First-principles data

Q: What does GFN1-xTB (tight binding) give for Ga3AlP4 (space group Cm) (-1.5% biaxial strain in the (001) plane)?
A: The average volume per atom is 21.8 A^3/atom.

Q: What does r²SCAN give for monoclinic NbTiAs<sub>2</sub>Cl<sub>2</sub> (space group P2/m)?
A: The density of states within about 0.4 eV of the Fermi energy is 0.475 states/eV per atom.

Task: estimate the HSE06@PBE result for tetragonal CdZnTe<sub>2</sub> (cadmium zinc telluride) (space group P-4m2).
Answer: computed energy gap 1.69 eV

Task: estimate the MACE-MPA-0 (machine-learned potential) result for Pb2Sn3C5 (space group C2) (remark: without LO-TO splitting).
Answer: highest Γ-point phonon frequency 473 cm-1

Task: estimate the GGA-PBEsol result for orthorhombic K<sub>2</sub>CaTiO<sub>4</sub> (potassium calcium titanium oxide) (space group Pmm2).
Answer: computed minimum vertical band gap 0.663 eV

Q: What does GGA-PBEsol give for cubic Li<sub>3</sub>TlTe<sub>3</sub> (lithium thallium telluride) (space group Pm-3m) ((111) in-plane biaxial strain of +1%)?
A: The computed energy gap is 0.00 eV.

Q: What does rev-vdW-DF2 give for rhombohedral ZrSnPtSe<sub>6</sub> (zirconium tin platinum selenide) (space group R3) ((0001) in-plane biaxial strain of +0.8%)?
A: The average volume per atom is 25.0 A^3/atom.

Task: estimate the GGA-PBEsol result for trigonal In<sub>2</sub>NP (space group P3m1) (+0.8% [1-100] uniaxial strain).
Answer: lattice constant a 3.838 Å, c 6.368 Å, density ρ 5.648 g/cc, avg. NN distance r<sub>NN</sub> 2.266 Å, shortest P–neighbor distance in the first coordination shell 2.457 Å and longest P bond length in the first coordination shell 2.550 Å

Task: estimate the EAM (force field) result for rhombohedral Ni-Pt compound NiPt (space group R-3m).
Answer: average volume per atom 12.7 A^3/atom

Task: estimate the PET-MAD-S 1.6+D3(BJ) (machine-learned potential) result for trigonal Al<sub>2</sub>InNP<sub>2</sub> (space group P3m1) (same cell size and shape as GaAl<sub>2</sub>NP<sub>2</sub>) (remark: without LO-TO splitting).
Answer: highest Γ-point phonon frequency 610 cm-1

Q: What does PET-OMat-S (machine-learned potential) give for β-brass (CuZn)?
A: The average volume per atom is 13.0 A^3/atom.
Experiment gives CuZn (Pm-3m) a volume of 12.77 Å³/atom (diffraction).

Q: What does rev-vdW-DF2 give for Ge2SbGaTe5 (space group P3m1) (at 2 GPa)?
A: The volume strain ε<sub>V</sub> is -4.306 %.

Q: What does GGA-PBEsol give for β-Mg<sub>3</sub>As<sub>2</sub>?
A: The hole eff. mass (directional harmonic avg.) is 0.166 m0.

Q: What does LDA give for hexagonal PtS<sub>2</sub> (platinum sulfide) (space group P6<sub>3</sub>/mmc)?
A: The density of states within about 0.2 eV of the Fermi energy is 0.555 states/eV per atom and the relative energy (octahedral 1T polymorph taken as zero) is 553.6 meV per atom.

Task: estimate the GGA-PBE result for L12 InPt<sub>3</sub>.
Answer: average volume per atom 16.6 A^3/atom
Experiment gives InPt3 (Pm-3m) a volume of 15.86 Å³/atom (diffraction).

Task: estimate the GGA-PBE result for hexagonal ZrHfN<sub>2</sub> (zirconium hafnium nitride) (space group P-6m2).
Answer: density of states within about 0.2 eV of the Fermi energy 0.272 states/eV per atom

Task: estimate the GGA-PBEsol result for monoclinic YAl<sub>3</sub>O<sub>6</sub> (yttrium aluminum oxide) (space group C2/m) (remark: doubtful: it includes the strain energy of another functional's geometry).
Answer: formation enthalpy -3.14 eV per atom

Task: estimate the r²SCAN result for triclinic GaAl<sub>2</sub>InP<sub>3</sub>Sb (space group P1) (same cell size and shape as InAl<sub>2</sub>GaAs<sub>3</sub>Sb).
Answer: electron effective mass m* 0.11 m0

Q: What does GGA-PBE give for rhombohedral SbNi<sub>2</sub>AlO<sub>6</sub> (space group R3)?
A: The average volume per atom is 10.2 A^3/atom.

Q: What does MACE-MPA-0 (machine-learned potential) give for orthorhombic Hf<sub>3</sub>CoRu<sub>2</sub>B<sub>3</sub> (hafnium cobalt ruthenium boride) (space group Amm2)?
A: The average volume per atom is 12.7 A^3/atom.

Q: What does SCAN give for 3R-TaS<sub>2</sub>?
A: The computed energy gap is 0.00 eV.

Task: estimate the PW91 result for orthorhombic Sc<sub>2</sub>AlN<sub>3</sub> (scandium aluminum nitride) (space group Imm2).
Answer: hole eff. mass (directional harmonic avg.) 2.128 m0

Q: What does PBE+D3(BJ) give for WMo2VS8 (space group Pmm2) (-1.5% biaxial strain in the (100) plane)?
A: The average volume per atom is 16.6 A^3/atom.

Q: What does r²SCAN give for Mg₇SeSTe₅ (space group Cm, #8)?
A: The avg. NN distance at the Mg site (4 neighbors) is 2.718 Å.